germanium nitride (P31c, No. 159) by PET-OMAD-S (machine-learned potential) -> V/N 12.4 Å3/atom
TiTaAl6 (Cmmm, No. 65) by PET-MAD-S 1.6 (machine-learned potential) -> V/N 15.6 Å3/atom
CaZn2Si2 (Imm2, No. 44) by DFT-PBEsol -> V/N 17.6 Å3/atom
LuPrSn6 (P4/mmm, No. 123), ε_biax = +1.6% in the (001) plane by DFT-PBE -> V/N 26.6 Å3/atom
fluorite-type cobalt disilicide (Fm-3m, No. 225) by DFT-PBEsol -> V/N 12.6 Å3/atom; vs expt.: volume = 12.87 Å³/atom (diffraction)
Cs4RhPtF12 (P-3m1, No. 164) by DFT-PBE -> V/N 20.3 Å3/atom
In3NAs2 (Imm2, No. 44) by PW91 -> V/N 24.1 Å3/atom
MgS (P63mc) by DFT-PBE -> V/N 23.1 Å3/atom; vs expt.: MgS (Fm-3m): volume = 17.61 Å³/atom (diffraction)
HfSe2 (P42/nmc) by DFT-PBE -> V/N 23.9 Å3/atom
FeCo2Pt (Pmmm) by PET-OMat-S (machine-learned potential) -> V/N 12.4 Å3/atom
TiSiC2 (P3m1, No. 156) by PET-MAD-S 1.6 (machine-learned potential) -> V/N 11.7 Å3/atom
gallium selenide (P63/mmc, No. 194), starting prototype: NiAs by r2SCAN+D3(BJ) -> V/N 20.3 Å3/atom; vs expt.: GaSe (P-6m2): volume = 24.14 Å³/atom (diffraction)
KLaRu2O6 (P4/mmm, No. 123), ε_biax = -2% in the (100) plane by SevenNet-l3i5 (machine-learned potential) -> V/N 12.4 Å3/atom
ScNbO4 (Cmmm) by MACE-MPA-0+D3(BJ) (machine-learned potential) -> V/N 12.1 Å3/atom
Sr2HfRuO6 (P4/mmm, No. 123), ε_biax = -3% in the (110) plane by DFT-PBE -> V/N 12.7 Å3/atom
In3As2Sb (P3m1, No. 156) by SevenNet-l3i5 (machine-learned potential) -> V/N 32.0 Å3/atom